DFT results

ThAu$_{2}$ (space group #191) by DFT-PBEsol → volume 21.9 Å³/atom; vs expt.: volume 22.25 Å³/atom (diffraction)
MgCd2ZnTe4 (space group P3m1) by DFT-PBEsol → volume 32.2 Å³/atom
MoCrS$_{6}$ (space group #225) by PET-OMat-S (machine-learned potential) → volume 24.1 Å³/atom
In2AsP (space group P-4m2), -2% uniaxial strain along [001] by GFN1-xTB (tight binding) → volume 27.1 Å³/atom
triniobium tin (space group #221) by DFT (r2SCAN) → volume 18.7 Å³/atom; vs expt.: Nb3Sn (Pm-3n): volume 18.64 Å³/atom (diffraction)
InAl$_{2}$As$_{3}$ (space group #156) by DFT (r2SCAN) → volume 24.6 Å³/atom
SiSn (space group #44) by DFT (LDA) → volume 26.2 Å³/atom
elemental silver (space group #225) by DFT-PBE → volume 17.8 Å³/atom; vs expt.: volume 17.06 Å³/atom (diffraction)
ScCd$_{4}$ (space group #87), -1% uniaxial strain along [001] by DFT-PBEsol → volume 20.5 Å³/atom
CoNi2Si6 (space group Immm), +1% uniaxial strain along [010] by PET-MAD-S 1.6 (machine-learned potential) → volume 12.7 Å³/atom
Y$_{3}$InGa$_{2}$N$_{6}$ (space group #156) by DFT-PBEsol → volume 15.3 Å³/atom
Hg$_{3}$PO$_{4}$I (space group #198) by DFT-PBEsol → volume 17.3 Å³/atom